First-principles data

zircon-type HfSiO₄, uniaxial strain ∥ [001]: +1% by SevenNet-l3i5 (machine-learned potential) -> lowest ω_opt(Γ) (< 0 if imaginary) 133.9 cm-1
In₄TeSeS₂ (R3m) by vdW-DF3-opt2 -> mean atomic volume 29.5 A^3/atom
Ga₂CuNi (I4̄m2) by DFT (LDA) -> mean atomic volume 12.1 A^3/atom
Mg2EuAs2 (P-3m1), -1.5% biaxial strain in the (0001) plane by DFT-HSE06 -> maximum local spin moment 6.966 μB, elastic strain energy 4.405 meV/atom, average in-plane normal stress (+ tensile, − compressive) -1.956 GPa
zincblende AlN, P = 8 GPa by DFT (LDA) -> calculated smallest valence-to-conduction band gap at the same k-point 4.691 eV [measured: AlN (F-43m): smallest direct gap = 5.93 eV (film, spectroscopic ellipsometry)]
NbHfP (P6̄2m) by BEEF-vdW -> calculated band gap Eg 0.00 eV
GaAl2N3 (Imm2), -2% biaxial strain in the (001) plane by DFT-HSE06 -> calculated band gap Eg 4.38 eV [measured: GaAl2N3 (alloy, P63mc): band gap = 4.87 eV (film, optical transmittance and reflectance)]
AuKC₂ (P4₂/mmc), ε_biax = +1.2% in the (001) plane by DFT-r2SCAN (remark: without LO-TO splitting) -> highest optical phonon frequency at Γ 2004 cm-1 [measured: unstrained AuKC2 (P4/mmm): highest zone-centre phonon = 1997 cm⁻¹ (powder, Raman)]
SnSb₂Te₄ (R3̄m), [11̄00] axis strained by -1.5%, remaining dimensions unchanged by r2SCAN+rVV10 (remark: without LO-TO splitting) -> highest optical phonon frequency at Γ 171 cm-1 [measured: unstrained SnSb2Te4 (R-3m): highest zone-centre phonon = 160.9 cm⁻¹ (Raman scattering)]
Sc₂YS₃ (P3̄m1) by DFT-r2SCAN -> average DOS within approximately ±0.2 eV of the Fermi level 0.473 states/eV per atom, isotropic shear modulus μ (Hill approximation) 55.89 GPa, Hill Young's modulus EH 142.1 GPa, elastic stiffness coefficient c11 173.2 GPa, elastic stiffness coefficient c12 54.66 GPa, elastic stiffness coefficient c13 81.37 GPa
MoY₃O₆ (R3̄) by GAM (remark: doubtful) -> conduction-band effective mass 1.77 m₀
TaTlSrBaO₆ (F4̄3m) by DFT-PBEsol -> highest Γ-point phonon frequency of the simulation cell 823.7 cm-1
Ni₄PtZr (F4̄3m), P = 5 GPa by DFT (LDA) -> average DOS within approximately ±0.2 eV of the Fermi level 0.997 states/eV per atom
TiNaKF₆ (P312) by DFT-HSE06 -> calculated smallest valence-to-conduction band gap at the same k-point 7.320 eV
YTaB4 (P6/mmm), on the lattice of YVB4 by DFT (LDA) -> average DOS within approximately ±0.2 eV of the Fermi level 0.135 states/eV per atom
ZnBeTe₂ (Pmn2₁) by r2SCAN+D4 -> calculated smallest valence-to-conduction band gap at the same k-point 2.280 eV
Ta₃Se (Pm3̄n) by SevenNet-l3i5 (machine-learned potential) -> mean atomic volume 17.2 A^3/atom
rutile GeO2 (P42/mnm), +0.8% uniaxial strain along [110] by revM11 -> calculated band gap Eg 9.62 eV [measured: unstrained GeO2 (rutile, P42/mnm): band gap = 4.68 eV]
zincblende MgTe, ε_biax = -2% in the (111) plane by DFT-PBEsol -> mean atomic volume 32.6 A^3/atom [measured: unstrained MgTe (P63mc): volume = 32.42 Å³/atom (diffraction)]
Rh2In3 (P-3m1), at 8 GPa by DFT-PBEsol (remark: without LO-TO splitting) -> highest optical phonon frequency at Γ 226 cm-1
NiPtRuTa (Pmmm) by DFT-HSE06 -> calculated band gap Eg 0.00 eV
FeZnSn2O6 (R3) by DFT-r2SCAN (remark: doubtful: the run may have ended in a false, metastable or unconverged electronic or spin state; without LO-TO splitting) -> highest optical phonon frequency at Γ 614 cm-1
ZrTa3Nb4 (P4/mmm) by DFT (LDA) -> average DOS within approximately ±0.2 eV of the Fermi level 1.577 states/eV per atom
AuAgTi (I4mm) by BEEF-vdW -> ΔHf -0.14 eV per atom
ZnPt₂Mo (P4/mmm) by AM05 (remark: without LO-TO splitting) -> highest optical phonon frequency at Γ 236 cm-1
Ru₂W₂CN (Pm) by DFT-r2SCAN -> λe-ph 0.510, electronic mean free path at T = 300 K 3.218 nm
In₃Ca₃S₃ICl₂ (Cm) by DFT-HSE06 -> calculated band gap Eg 2.76 eV
CuInSn (P4/nmm) by DFT-PBEsol -> lowest ω_opt(Γ) (< 0 if imaginary) 64.75 cm-1, e-ph resistivity at 300 K (I ∥ ab) 9.179 micro-ohm cm, ρph(300 K) along c 10.35 micro-ohm cm, λe-ph 0.444, electronic mean free path at T = 300 K 11.65 nm
Ga₂MgSe₂Te₂ (C2) by DFT-r2SCAN (remark: without LO-TO splitting) -> highest optical phonon frequency at Γ 268 cm-1
Nb₂WMoS₄Se₄ (Pmm2) by BEEF-vdW -> mean atomic volume 21.5 A^3/atom
CdB₂SiO₆ (R3̄) by SevenNet-0 (machine-learned potential) -> isotropic shear modulus μ (Hill approximation) 67.95 GPa, Hill Young's modulus EH 175.6 GPa, elastic stiffness coefficient c11 349.7 GPa, elastic stiffness coefficient c12 112.2 GPa, elastic stiffness coefficient c13 73.45 GPa, elastic stiffness coefficient c33 159.4 GPa
Cd₂ZnMn₆V₃ (Cmmm) by DFT-r2SCAN (remark: doubtful) -> average DOS within approximately ±0.4 eV of the Fermi level 0.425 states/eV per atom, spin polarisation of the electronic states near the Fermi level 2.11 %, highest Γ-point phonon frequency of the simulation cell 258.6 cm-1, maximum local spin moment 3.735 μB, mixing enthalpy with respect to P4/mmm VMn₂Zn and P4/mmm VMn₂Cd 17.46 meV/atom